DFT results

formula & space group & case & experimental value & theory & remark & result \\
\hline
RuSi$_2$ & No. 225 & - & - & rSCAN & without LO-TO splitting & highest Γ-point phonon frequency 261 1/cm \\
ordered Ga$_{0.5}$Al$_{0.5}$N & No. 156 & lattice fixed to that of InAlN$_2$ & - & GGA-PBEsol & - & computed minimum direct band gap 1.628 eV \\
LaSrAlTiO$_6$ & No. 216 & - & - & GGA-PBEsol & without LO-TO splitting & highest Γ-point phonon frequency 812 1/cm \\
CaTe & P63/mmc & - & CaTe (Fm-3m): optical gap = 4.1 eV & HSE06@PBE & - & computed band-gap energy 2.84 eV \\
ScInO$_3$ & No. 155 & under biaxial strain of +3% in the (0001) plane & - & GGA-PBE & - & V/N 13.2 Å^3/atom \\
Cd3Zn5 & Pmm2 & - & - & PET-MAD-S 1.6 (machine-learned potential) & doubtful: it relaxed to a cell whose proportions differ from the given one's by over 8% & B$_0$ 70 GPa \\
CoTi & No. 221 & lattice fixed to that of CoAl & - & GGA-PBEsol & - & average DOS within approximately ±0.2 eV of the Fermi level 1.222 states/eV per atom; highest spin magnetic moment among all atomic sites 0.000 Bohr magnetons \\
cubic calcium zirconate & - & - & - & r²SCAN & - & electron effective mass 0.53 m_0 \\
LuGa2AlO6 & Cm & -1.5% biaxial strain in the (001) plane & - & PBE+D3(BJ) & - & computed band-gap energy 2.62 eV \\
SnSiO4 & Cmmm & -3% biaxial strain in the (001) plane, other dimensions held & - & GGA-PBEsol & - & strain energy E$_s$ 33.75 meV per atom; mean in-plane normal stress in the tension-positive convention -19.04 GPa \\
GaBP$_2$ & No. 160 & - & - & GGA-PBE & doubtful & one-third of the trace of the high-frequency dielectric tensor 10.52; orientationally averaged refractive index in the long-wavelength limit 3.244 \\
ordered Ga$_{0.75}$Al$_{0.25}$N & No. 6 & under biaxial strain of -1% in the (001) plane & - & SevenNet-l3i5 (machine-learned potential) & - & V/N 11.3 Å^3/atom \\